First-principles data

DFT-HSE06 run on YAlO3 [Pnma, #62] finished: length of lattice vector a = 5.328 Å, cell parameter along the b axis = 7.359 Å, lattice parameter c = 5.166 Å, ρ_calc = 5.374 g cm⁻³, average nearest-neighbor distance ⟨d_NN⟩ = 1.970 Å, min. Al–1NN distance = 1.897 Å [experimental value: a = 5.33, b = 7.37, c = 5.18 Å (on the paper's own axes), density = 5.35 g/cm³ (perovskite, from unit-cell volume)]
DFT-PBEsol run on Co7Pt [Fm-3m, #225] finished: length of lattice vector a = 7.102 Å, ρ_calc = 11.27 g cm⁻³, average nearest-neighbor distance ⟨d_NN⟩ = 2.511 Å, min. Pt–1NN distance = 2.511 Å, maximum distance from Pt to its first-shell neighbors = 2.511 Å
HSE06+D3 run on C3FBrTe3 [P21/c, #14], at 4 GPa finished: length of lattice vector a = 3.946 Å, cell parameter along the b axis = 11.38 Å, lattice parameter c = 14.70 Å, ρ_calc = 5.245 g cm⁻³, average nearest-neighbor distance ⟨d_NN⟩ = 1.750 Å, mean radius of the first coordination shell around the fluorine site = 1.332 Å
r²SCAN+D3(BJ) run on TaPt3Se8 [C2/m, #12] finished: length of lattice vector a = 23.62 Å, cell parameter along the b axis = 3.675 Å, lattice parameter c = 6.365 Å, ρ_calc = 8.727 g cm⁻³, average nearest-neighbor distance ⟨d_NN⟩ = 2.527 Å, conventional-cell β = 105.6 °
DFT-HSE06 run on AuRhO2 [R-3m] finished: length of lattice vector a = 3.095 Å, ρ_calc = 10.93 g cm⁻³
DFT-r2SCAN run on pyrite-type IrO2, at 20 GPa finished: length of lattice vector a = 4.814 Å, ρ_calc = 13.35 g cm⁻³, average nearest-neighbor distance ⟨d_NN⟩ = 1.971 Å, min. Ir–1NN distance = 1.971 Å, maximum distance from Ir to its first-shell neighbors = 1.971 Å, ΔV/V = -5.302 % [experimental value: IrO2 (P42/mnm) at ambient pressure: density = 11.7 g/cm³]
DFT-r2SCAN run on Y3Ru2Zn4 [C2/m, #12], +3% biaxial strain in the (001) plane finished: length of lattice vector a = 11.18 Å, cell parameter along the b axis = 4.259 Å, lattice parameter c = 8.370 Å, ρ_calc = 6.746 g cm⁻³, average nearest-neighbor distance ⟨d_NN⟩ = 2.670 Å, min. Y–1NN distance = 2.880 Å
DFT-r2SCAN run on Au4In3Sn3Sb2 [R3m, #160], +1% biaxial strain in the (0001) plane finished: length of lattice vector a = 4.699 Å, lattice parameter c = 47.34 Å, ρ_calc = 9.531 g cm⁻³, average nearest-neighbor distance ⟨d_NN⟩ = 2.869 Å, min. In–1NN distance = 2.810 Å, maximum distance from In to its first-shell neighbors = 3.409 Å
r²SCAN+D3(BJ) run on C3H5N3O4 [Cc, #9], at 3 GPa finished: length of lattice vector a = 3.274 Å, cell parameter along the b axis = 16.84 Å, lattice parameter c = 8.846 Å, ρ_calc = 2.004 g cm⁻³, average nearest-neighbor distance ⟨d_NN⟩ = 1.123 Å, min. H–1NN distance = 1.020 Å [experimental value: C3H5N3O4 (Cc): a = 3.622, b = 17.385, c = 9.026 Å (single crystal, 173 K, single-crystal X-ray diffraction, on the paper's own axes)]
DFT-PBEsol run on MgMnTeO6 [P312], at 2 GPa (remark: not the ground state) finished: length of lattice vector a = 4.957 Å, lattice parameter c = 4.485 Å, ρ_calc = 5.270 g cm⁻³, average nearest-neighbor distance ⟨d_NN⟩ = 1.920 Å, min. Mg–1NN distance = 2.130 Å, maximum distance from Mg to its first-shell neighbors = 2.130 Å
DFT-r2SCAN run on Y4In2O [P21/m, #11], -1% biaxial strain in the (001) plane finished: length of lattice vector a = 6.299 Å, cell parameter along the b axis = 6.789 Å, lattice parameter c = 9.076 Å, ρ_calc = 5.460 g cm⁻³, average nearest-neighbor distance ⟨d_NN⟩ = 2.471 Å, min. Y–1NN distance = 2.204 Å
DFT-PBEsol run on FeCo8 [I4/mmm, #139] finished: length of lattice vector a = 7.380 Å, lattice parameter c = 3.466 Å, ρ_calc = 9.278 g cm⁻³, average nearest-neighbor distance ⟨d_NN⟩ = 2.427 Å, min. Co–1NN distance = 2.421 Å, maximum distance from Co to its first-shell neighbors = 2.495 Å
DFT-r2SCAN run on Sc2Hf5ZrN8 [I4/mmm], -2% biaxial strain in the (110) plane finished: length of lattice vector a = 6.350 Å, lattice parameter c = 8.851 Å, ρ_calc = 11.04 g cm⁻³, average nearest-neighbor distance ⟨d_NN⟩ = 2.205 Å, min. Sc–1NN distance = 2.213 Å, maximum distance from Sc to its first-shell neighbors = 2.277 Å
DFT-r2SCAN run on Fe3Ir13 [Amm2, #38] finished: length of lattice vector a = 7.624 Å, cell parameter along the b axis = 7.597 Å, lattice parameter c = 7.696 Å, ρ_calc = 19.87 g cm⁻³, average nearest-neighbor distance ⟨d_NN⟩ = 2.677 Å
DFT-HSE06 run on chalcopyrite ZnGeAs2, at 0.5 GPa finished: length of lattice vector a = 5.681 Å, lattice parameter c = 11.18 Å, ρ_calc = 5.297 g cm⁻³, average nearest-neighbor distance ⟨d_NN⟩ = 2.441 Å, min. Zn–1NN distance = 2.460 Å, maximum distance from Zn to its first-shell neighbors = 2.460 Å [experimental value: ZnGeAs2 (I-42d) at ambient pressure: density = 5.26 g/cm³ (298 K, pycnometry); ZnGeAs2 (chalcopyrite, I-42d) at ambient pressure: a = 5.672, c = 11.153 Å (298 K)]
DFT-r2SCAN run on Ta4Mo3 [C2/m, #12], +1% biaxial strain in the (001) plane finished: length of lattice vector a = 10.44 Å, cell parameter along the b axis = 3.257 Å, lattice parameter c = 7.103 Å, ρ_calc = 14.03 g cm⁻³, average nearest-neighbor distance ⟨d_NN⟩ = 2.760 Å, min. Mo–1NN distance = 2.753 Å
DFT-r2SCAN run on HfCuPb [Pnma, #62] finished: length of lattice vector a = 6.868 Å, cell parameter along the b axis = 4.000 Å, lattice parameter c = 8.451 Å, ρ_calc = 12.85 g cm⁻³, average nearest-neighbor distance ⟨d_NN⟩ = 2.685 Å, min. Hf–1NN distance = 2.795 Å
DFT-HSE06 run on Zn3In2Se6 [R3, #146], +0.75% uniaxial strain along [11-20] finished: length of lattice vector a = 7.035 Å, lattice parameter c = 20.00 Å, ρ_calc = 5.200 g cm⁻³, average nearest-neighbor distance ⟨d_NN⟩ = 2.485 Å, min. Se–1NN distance = 2.408 Å, maximum distance from Se to its first-shell neighbors = 2.639 Å
DFT-r2SCAN run on Hf3BN2 [Immm, #71] finished: length of lattice vector a = 3.266 Å, cell parameter along the b axis = 4.596 Å, lattice parameter c = 9.800 Å, ρ_calc = 12.96 g cm⁻³, average nearest-neighbor distance ⟨d_NN⟩ = 2.298 Å
DFT-PBEsol run on NiCu5 [Cmmm, #65], at 5 GPa finished: length of lattice vector a = 3.533 Å, cell parameter along the b axis = 10.50 Å, lattice parameter c = 3.503 Å, ρ_calc = 9.622 g cm⁻³, average nearest-neighbor distance ⟨d_NN⟩ = 2.469 Å
DFT-r2SCAN run on MgCu7S5Se3 [P3m1], +1% biaxial strain in the (0001) plane finished: length of lattice vector a = 3.778 Å, lattice parameter c = 24.69 Å, ρ_calc = 4.715 g cm⁻³, average nearest-neighbor distance ⟨d_NN⟩ = 2.278 Å, min. Se–1NN distance = 2.354 Å, maximum distance from Se to its first-shell neighbors = 2.484 Å
rev-vdW-DF2 run on TaI5 [P-1], at 6 GPa finished: length of lattice vector a = 6.520 Å, cell parameter along the b axis = 7.109 Å, lattice parameter c = 9.663 Å, ρ_calc = 7.287 g cm⁻³, average nearest-neighbor distance ⟨d_NN⟩ = 2.677 Å, ⟨d_NN⟩ (Ta site, 6-fold coordination) = 2.715 Å [experimental value: TaI5 (orthorhombic, Pnma) at ambient pressure: density = 5.8 g/cm³]
DFT-HSE06 run on SrCaMg4Al4N8 [P1, #1] finished: length of lattice vector a = 5.983 Å, cell parameter along the b axis = 5.993 Å, lattice parameter c = 6.568 Å, ρ_calc = 3.391 g cm⁻³, average nearest-neighbor distance ⟨d_NN⟩ = 1.997 Å, min. Sr–1NN distance = 2.663 Å
DFT-HSE06 run on Au2CdSiS3Te [Cm, #8] finished: length of lattice vector a = 8.436 Å, cell parameter along the b axis = 7.963 Å, lattice parameter c = 7.132 Å, ρ_calc = 6.465 g cm⁻³, average nearest-neighbor distance ⟨d_NN⟩ = 2.301 Å, conventional-cell β = 125.6 °
r²SCAN+rVV10 run on PtNiF2 [R-3m, #166] finished: length of lattice vector a = 2.748 Å, lattice parameter c = 25.83 Å, ρ_calc = 8.601 g cm⁻³, average nearest-neighbor distance ⟨d_NN⟩ = 2.158 Å, min. F–1NN distance = 1.961 Å, maximum distance from F to its first-shell neighbors = 1.961 Å
DFT-HSE06 run on Rb2Ag2ZrSe4 [C222, #21], at 4 GPa finished: length of lattice vector a = 6.061 Å, cell parameter along the b axis = 13.31 Å, lattice parameter c = 6.051 Å, ρ_calc = 5.401 g cm⁻³, average nearest-neighbor distance ⟨d_NN⟩ = 2.759 Å, min. Se–1NN distance = 2.528 Å
HSE06+D3 run on SeOF2 [P21/m, #11] (remark: doubtful: two programs disagree under rev-vdW-DF2) finished: length of lattice vector a = 4.199 Å, cell parameter along the b axis = 7.590 Å, lattice parameter c = 4.511 Å, average nearest-neighbor distance ⟨d_NN⟩ = 1.667 Å
DFT-r2SCAN run on SrNiGe3 [I4mm, #107] finished: length of lattice vector a = 4.368 Å, lattice parameter c = 9.958 Å, ρ_calc = 6.367 g cm⁻³, average nearest-neighbor distance ⟨d_NN⟩ = 2.548 Å
DFT-r2SCAN run on BaV3O8 [C2/m, #12], +2% biaxial strain in the (001) plane finished: length of lattice vector a = 8.913 Å, cell parameter along the b axis = 5.632 Å, lattice parameter c = 7.409 Å, ρ_calc = 3.737 g cm⁻³, average nearest-neighbor distance ⟨d_NN⟩ = 1.810 Å, min. V–1NN distance = 1.660 Å
DFT-PBEsol run on FePtF6 [P-31c, #163], no spin finished: length of lattice vector a = 4.765 Å, lattice parameter c = 8.972 Å, ρ_calc = 6.871 g cm⁻³, average nearest-neighbor distance ⟨d_NN⟩ = 1.876 Å
DFT-r2SCAN run on Ba4SrCaN2Bi2 [Cmmm] finished: length of lattice vector a = 10.27 Å, ρ_calc = 5.903 g cm⁻³, average nearest-neighbor distance ⟨d_NN⟩ = 2.866 Å
DFT-PBEsol run on CaCrCoC2 [I-4m2, #119], spins parallel finished: length of lattice vector a = 3.487 Å, lattice parameter c = 9.830 Å, ρ_calc = 4.862 g cm⁻³, average nearest-neighbor distance ⟨d_NN⟩ = 2.130 Å